When C16H15NO2 [P1] is calculated with r²SCAN+rVV10, the E_f is -0.1 eV per atom.
When MnCe2Tl2Se6 [C2/m] is calculated with r²SCAN+rVV10, the effective mass of holes at an angle of 10° to [101] is 1.7 m0, the hole effective mass along the b axis is 3.9 m0 and the effective mass of holes at an angle of 18° to [10−1] is 7.0 m0.
We ran DFT-HSE06 on NaBaCrH6 [F-43m] and found that its theoretical lowest direct bandgap is 4.92 eV.
We ran r²SCAN+U on NiMgPbO4 [Imma] and found that its E_f is -1.7 eV per atom.
We ran r²SCAN+rVV10 shifted to the HSE06 gap on SnSr7P6 [Ibam] and found that its long-wavelength refractive index is 2.65, its high-frequency relative permittivity is 7.01, its index of refraction at 589 nm is 3.16, its birefringence Δn at long wavelengths is 0.152, its birefringence at 589 nm is 0.344 and its photon energy at which the direct absorption coefficient reaches 1 μm⁻¹ is 1.94 eV.
We ran DFT-r2SCAN on CoMgY [Cmcm] and found that its volume per atom is 22 A^3/atom.
We ran DFT-r2SCAN on In3Ni2Zr3 [P-62m] and found that its absorptive part ε_2 of the interband dielectric function averaged from 800 to 2500 nm is 32.
We ran r²SCAN+U on TiKF4 [Pnma] and found that its hole effective mass along [001] is 17 m0 and its hole effective mass along the b axis is 20 m0.
We ran DFT-HSE06 on RaTe3 [P-421m] and found that its theoretical band gap E_g is 1.6 eV.
When InSmBa2Se5 [Cmc21] is calculated with r²SCAN+rVV10 shifted to the HSE06 gap, the long-wavelength refractive index is 2.49, the high-frequency relative permittivity is 6.19, the index of refraction at 589 nm is 2.76, the birefringence Δn at long wavelengths is 0.070, the birefringence at 589 nm is 0.137 and the photon energy at which the direct absorption coefficient reaches 1 μm⁻¹ is 2.12 eV.
We ran DFT-r2SCAN on Ag4La3Ba [P4/mmm] and found that its optical absorption per unit volume of a small spherical particle in water between 400 and 700 nm is 28 μm²/μm³ and its optical absorption per unit volume of a small spherical particle in water between 700 and 1350 nm is 9.8 μm²/μm³.
We ran r²SCAN+rVV10 on OsCs2Cl6 [I4/mmm] and found that its effective mass of conduction electrons within the a–b plane is 32 m0 and its electron effective mass along the c axis is 24 m0.
When Au7Ge [Fm-3m] is calculated with DFT-r2SCAN, the volume per atom is 18 A^3/atom.
When In2SrSe4 [Cccm] is calculated with r²SCAN+rVV10, the average QTAIM charge of Sr is 1.56 e, the average QTAIM charge of In is 1.14 e and the average QTAIM charge of Se is -0.96 e.
When SnZn5Nd2 [Cmcm] is calculated with DFT-r2SCAN, the density of states at the Fermi energy including spin-orbit interaction is 0.40 per eV per atom.
We ran r²SCAN+rVV10 on YBaS2 [R3m] and found that its ρλ along the worst axis is 31.3 ×10⁻¹⁶ Ω m².
We ran DFT-r2SCAN on SrAg9Al2 [I41/amd] and found that its average QTAIM charge of Sr is 1.46 e, its average QTAIM charge of Ag is -0.41 e and its average QTAIM charge of Al is 1.12 e.
We ran r²SCAN + SOC on β-BiKSe2 and found that its SOC-corrected r2SCAN band gap is 0.96 eV. In experiments on BiKSe2 (R-3m), the band gap is 1.09 eV (powder, diffuse reflectance).
We ran DFT-HSE06 on C5H5CoN7O2 [P21/c] and found that its theoretical lowest direct bandgap is 3.37 eV.
We ran r²SCAN+rVV10 on Cs2GeTeS2 [C2/m] and found that its electron effective mass m_n* (density of states) is 2.1 m0, its effective density of states in the conduction band at 300 K is 7.6e+19 cm⁻³, its CB1–CB2 separation is 0.34 eV, its effective mass of holes is 1.1 m0, its hole DOS effective mass is 1.2 m0 and its effective valence band density of states (300 K) is 3.5e+19 cm⁻³.
When Ag4CaF6 [P1] is calculated with DFT-r2SCAN, the electron effective mass m_n* (density of states) is 0.57 m0, the effective density of states in the conduction band at 300 K is 1.1e+19 cm⁻³, the CB1–CB2 separation is 2.94 eV, the effective mass of holes is 8.6 m0, the hole DOS effective mass is 12 m0 and the effective valence band density of states (300 K) is 1e+21 cm⁻³.
We ran r²SCAN+U+rVV10 on WO3N2H4 [P3221] and found that its H 1s orbital occupancy per atom is 0.4 and its occupied H 1s band centre relative to the VBM is -6.15 eV.
When SrS3 [P-421m] is calculated with r²SCAN shifted to the HSE06 gap, the ordinary index n_o at 589 nm (E ⊥ c) is 2.61 and the index of refraction for c-polarized light (589 nm) is 2.41.
We ran r²SCAN+rVV10 on Np3TlRb4Se8 [R-3m] and found that its density of states at the Fermi energy including spin-orbit interaction is 0.36 per eV per atom.